| Crystal | Space group | System | Method | Remark | Result | measured |
|---|---|---|---|---|---|---|
| AlAuCaSr | Amm2 | (010) facet, 6.5 Å film | PBEsol | - | surface formation energy 0.72 J m⁻² | - |
| K3N | P6_3/mcm | phosphorus replacing nitrogen (PN), 16.7% P | r2SCAN | - | unit-cell parameter a 7.576 Å; unit cell dimension c 7.655 Å; doped-site bond distance d_avg, averaged over the 6 nearest neighbours 3.133 Å; change in average atomic volume 1.490 % | - |
| Al2In2NP3 | P3m1 | (11-20) facet, 3.8 Å film | r2SCAN+D4 | - | ionization potential (IP) 5.80 eV | - |
| Sc3Se | Pnma | lanthanum replacing scandium (LaSc) (14-fold site), 1 in 24 | SevenNet-0 (machine-learned potential) | - | substitutional energy 0.52 eV | - |
| AgAu3Rh2Zn6 | I4mm | - | r2SCAN+SOC | - | ΔEf -0.30 eV per atom | - |
| B1 CdS | - | - | rev-vdW-DF2 | - | volume 20.9 Å³/atom | CdS (F-43m): volume = 24.81 Å³/atom (diffraction) |
| KNa2P | Pmmn | (100) facet, 19.6 Å film | r2SCAN+rVV10 | - | ionization potential (IP) 3.30 eV | - |
| BiGe2S2SbTe3 | Cm | - | rev-vdW-DF2 | - | ΔEf -0.17 eV per atom | - |
| CuGa2LaMg | I-4m2 | gold replacing magnesium (AuMg), 1 in 5 | r2SCAN | - | density of states within about 0.4 eV of the Fermi energy 0.460 states/eV per atom | - |
| Cl4SrZn | I4_1/a | (001) facet, 7.1 Å film | HSE06 | - | ionization potential (IP) 8.57 eV | - |
| ordered LiAl0.5Ga0.5Se2 | P-42m | - | PET-MAD-S 1.6 (machine-learned potential) | - | LiGaSe2–LiAlSe2 mixing energy (P-4m2 endmembers as reference) 0.486 meV/atom | - |
| B2V2Zr | I4/mmm | (100) facet, 10.2 Å film | HSE06 | - | vacuum work function 4.32 eV | - |
| VW2Cr3 | P4/mmm | (101) surface, 11.2 Å film | r2SCAN | - | vacuum work function 3.99 eV | - |
| Ag2InSSe2 | Cc | - | PET-OMat-S (machine-learned potential) | - | min. optical phonon freq. at Γ (imag. as negative) 31.12 cm⁻¹ | - |
| Ni5Pd2Pt2 | C2/m | (100) facet, 20.8 Å film | HSE06 | doubtful: the cells may be in different spin or electronic states, so their differences needn't come from the stated change | spin polarization around the Fermi energy -15.42 % | - |
| LaIr4Ge6 | - | (001) film, about 9 Å thick (on the ordered crystal's own axes), with Sn for the outermost Ge | SG4 | - | vacuum work function 4.39 eV | - |
| FeNiPt | - | (100) surface slab, about 8 Å thick (on the ordered crystal's own axes), with Pd for the outermost Fe | optB86b-vdW | - | net magnetization 0.86 Bohr magnetons per atom | - |
| Cr5MnRh6 | Cmmm | (010) facet, 16.9 Å film | PBEsol | not the ground state; doubtful | net magnetization 0.37 Bohr magnetons per atom | - |
| BaIrNiCu | R3m | (11-20) surface, 8.4 Å film | HSE06 | - | density of states within about 0.2 eV of the Fermi energy 0.346 states/eV per atom | - |
| SrTiSn3 | P63/mmc | (11-20) surface, 3.5 Å film | HISS | - | density of states within about 0.2 eV of the Fermi energy 0.673 states/eV per atom | - |
| Ge2Si2TaTi3 | Pmm2 | niobium replacing tantalum (NbTa), 1 in 4 | PET-OMAD-S (machine-learned potential) | - | substitutional energy -0.27 eV | - |
| BaAuGe | - | (11-20) film, about 9 Å thick (on the ordered crystal's own axes), with Sr for the outermost Ba | PBEsol | - | nearest-neighbor distance averaged over all atoms 2.770 Å; height difference Δz between the highest and lowest atoms 6.871 Å; shortest interatomic distance between a substituted site and the remainder of the film 3.344 Å | - |
| In3SbTe2 | Immm | (100) surface, 8.6 Å film | HSE06 | - | calculated energy gap 0.00 eV | - |
| C2Nb3 | R-3c | neutral native niobium interstitial (Nb_i), 40-atom cell | PBEsol | - | density of states within about 0.4 eV of the Fermi energy 0.427 states/eV per atom | - |